* CaZnF4 in Cmmm, (010) surface, 10.6 Å film: PBE0@PBE calculated direct band gap 7.633 eV
* Y2Sc3N5 in Immm, C substituting for N (site 1 of 3), 10% C: PBE (remark: doubtful) total magnetic moment per cell 0.474 μB, maximum local spin moment 0.124 μB
* rhombohedral antimony, neutral H at an interstitial site (H_i), 32-atom cell, from the pure elements: MACE-MPA-0 (machine-learned potential) (remark: doubtful: it relaxed to a cell whose proportions differ from the given one's by over 8%) energy of formation 0.7 eV
* ZrTiN2 in P4/mmm, (110) surface, 4.4 Å film: PBEsol near-Fermi-level density of states (DOS, window half-width ≈ 0.2 eV) 0.528 states/eV per atom
* Ru-Cu-Al compound RuCuAl4 in P4/mmm, #123: PBE elastic stiffness constant C33 272.8 GPa, elastic stiffness constant C44 42.64 GPa
* Mo4S7Se in P3m1, Br substituting for S (site 5 of 7), 3.57% Br: PBE+D3(BJ) (remark: doubtful) total magnetic moment per cell 0.191 μB, maximum local spin moment 0.048 μB
* orthorhombic platinum silicide in Pnma, #62: AM05 near-Fermi-level density of states (DOS, window half-width ≈ 0.2 eV) 0.232 states/eV per atom
* Bi2Te3 in R-3m, sheet, 2 layers: PET-OMAD-S+D3(BJ) (machine-learned potential) cleavage energy Ecl 0.7 J/m2
* NaCuSe in P4/nmm, neutral Se vacancy, 24-atom cell, from the pure elements: r2SCAN energy of formation 2.8 eV
* Mg3ZnO4 in P4/mmm, (110) surface, 4.3 Å film: PBE VBM depth below vacuum 4.9 eV
* TaNb2Ru9 in P-3m1, (0001) surface, 20.0 Å film: PBEsol E_surf 2.6 J/m2
* Ga3PAsSb in P3m1, #156: PBEsol lowest zone-centre optic mode frequency (negative when imaginary) 44.15 1/cm
* scandium indium gallium nitride Sc3InGaN5 in Cm, #8: PBE volume 12 Å3/atom
* Ga4As3P in P-43m, #215, neutral antisite As on the Ga sublattice (AsGa), 32-atom cell, from the pure elements: PET-OMat-S (machine-learned potential) energy of formation 2.0 eV
* zirconium titanate in Pnc2, #30, neutral antisite Ti on the Zr sublattice (TiZr), 24-atom cell: r2SCAN calculated largest gap near EF 3.284 eV, calculated highest occupied to lowest unoccupied eigenvalue gap 3.284 eV; vs experimental value: undoped ZrTiO4 (alloy, Pbcn): band gap = 3.65 eV (diffuse reflectance at room temperature)
* WMo3S3Se5 in P3m1, As substituting for Se (site 3 of 5), 20% As: PBE+D3(BJ) lattice parameter a 3.210 Å, lattice parameter c 24.87 Å, average nearest-neighbor distance at the 3-coordinate dopant site 2.572 Å, atomic volume change ΔΩ/Ω0 -1.494 %
* LiCl, (10-10) film, about 14 Å thick: PBE electron affinity (EA) 1.7 eV
* Sr-Ga-Al compound SrGaAl in P-6m2, #187, (11-20) slab, 8.7 Å film: PBEsol near-Fermi-level density of states (DOS, window half-width ≈ 0.2 eV) 0.759 states/eV per atom
* WSTe in P-3m1, #164, 2D sheet, 1 layer: rev-vdW-DF2 (remark: doubtful) electron affinity (EA) 3.3 eV
* B1 calcium sulphide, (001) slab, 5.6 Å film: PBE calculated bandgap 2.7 eV; vs experimental value: bulk CaS (Fm-3m): band gap = 4.4 eV (indirect)
* silver copper oxide AgCuO in P4_322, #95: HSEsol calculated bandgap 1.6 eV
* molybdenum chromium silicide MoCr2Si6 in C222, #21, (001) slab, 6.4 Å film: PBE+rVV10L (remark: doubtful) electron work function 4.4 eV
* cadmium(II) iodide in R-3m, #166, 2D sheet, 1 layer: PBE+D3(BJ) electron affinity (EA) 3.8 eV
* Sc2Pt3Si2, (010) film, about 13 Å thick, with La for the outermost Sc: PBEsol electron work function 2.4 eV